Simulation summary

Compound & Space group & System & Method & Remark & Volume [Å³/atom] & experiment \\
\hline
CuInS2 & P3m1, No. 156 & - & PBE+D3 & - & 21.4 & CuInS2 (I-42d): volume 21.20 Å³/atom (diffraction) \\
KBaI3 & Pnma, No. 62 & - & WC & - & 47.0 & - \\
B2 CoGa & - & - & DFT (r2SCAN) & - & 11.7 & volume 11.98 Å³/atom (diffraction) \\
LaYAl2O6 & I-42m & -4.5% uniaxial strain along [001] & DFT (r2SCAN) & - & 10.3 & - \\
InGaAsSb & P3m1, No. 156 & at a pressure of 1.5 GPa & PET-MAD-S 1.6 (machine-learned potential) & - & 27.9 & - \\
CuIn4AuSn4 & C2, No. 5 & - & PET-OMat-S (machine-learned potential) & - & 25.1 & - \\
Rb & Im-3m, No. 229 & - & DFT (PBEsol) & - & 86.5 & volume 88.70 Å³/atom (90 K, diffraction) \\
chalcopyrite CuGaSe2 & - & ε_[001] = +1%, uniaxial & DFT (PBEsol) & - & 21.5 & unstrained CuGaSe2 (I-42d): volume 21.76 Å³/atom (293 K, diffraction) \\
CuGaBr4 & P2/m & - & MACE-MPA-0+D3(BJ) (machine-learned potential) & - & 25.3 & - \\
In2Ga2N3As & Pmm2, No. 25 & - & GFN1-xTB (tight binding) & - & 16.8 & - \\
GeSi5 & C2/m & +1% uniaxial strain along [010] & DFT (PBEsol) & - & 20.7 & - \\
TaN & P63/mmc, No. 194 & - & DFT (PBE) & - & 10.9 & volume 9.89 Å³/atom (diffraction) \\
33R-SiC & - & ε_[1-100] = +1%, uniaxial & DFT (PBE) & - & 10.6 & unstrained SiC (P3m1): volume 10.35 Å³/atom (diffraction) \\
hexagonal Ag2O & P-3m1 & -2% uniaxial strain along [11-20] & DFT (PBEsol) & - & 13.8 & unstrained Ag2O (Pn-3m): volume 17.98 Å³/atom (diffraction) \\
IrInAs & F-43m, No. 216 & - & DFT-LDA & - & 19.0 & - \\
PdCoNi6 & R-3m, No. 166 & at a pressure of 20 GPa & DFT (PBEsol) & - & 10.3 & - \\
MgNbC2 & P4/mmm, No. 123 & - & DFT (PBE) & - & 11.4 & - \\
2H-SnS2 & P-3m1 & - & r2SCAN+D3(BJ) & - & 22.9 & - \\
Al2SeS & P-6m2, No. 187 & - & PBE+D3(BJ) & - & 23.0 & - \\
Zr3Cu & Pm-3m & -1.5% uniaxial strain along [111] & MS2 & - & 19.5 & - \\
Ti4O5 & I4/m, No. 87 & at a pressure of 12 GPa & PET-OMAD-S (machine-learned potential) & - & 9.3 & - \\
Sn3SiO8 & C2/m, No. 12 & -1% equibiaxial strain in (001) & DFT (r2SCAN) & - & 10.8 & - \\
Li2IrOsO6 & R-3, No. 148 & - & DFT (PBE) & - & 10.1 & - \\
SiGe & I-4m2 & - & CHGNet 0.3.0 (machine-learned potential) & - & 17.2 & - \\
ZrGeO4 & Cmmm, No. 65 & - & SevenNet-0 (machine-learned potential) & - & 11.5 & ZrGeO4 (I41/a): volume 10.41 Å³/atom (diffraction) \\
cubic SrTaO3 & - & - & PET-OMat-S (machine-learned potential) & - & 13.4 & - \\
MnRhNiSn & F-43m, No. 216 & - & RPBE & - & 15.5 & - \\
hexagonal K3Sb & - & +2% equibiaxial strain in (0001) & SevenNet-l3i5 (machine-learned potential) & - & 45.7 & unstrained K3Sb (P63/mmc): volume 42.02 Å³/atom (diffraction) \\
fluorite-type SnO2 & - & - & LAK & - & 11.1 & SnO2 (P42/mnm): volume 11.92 Å³/atom (diffraction) \\
CdI2-type HfSe2 & - & - & r2SCAN+D3(BJ) & - & 25.1 & - \\
tetragonal BaTiO3 & - & +3% equibiaxial strain in (100) & rigid-ion Morse (force field) & doubtful & 13.2 & unstrained BaTiO3 (P4mm): volume 12.86 Å³/atom (diffraction) \\
Mg2GeSiO6 & Cc, No. 9 & - & SevenNet-0 (machine-learned potential) & - & 10.9 & - \\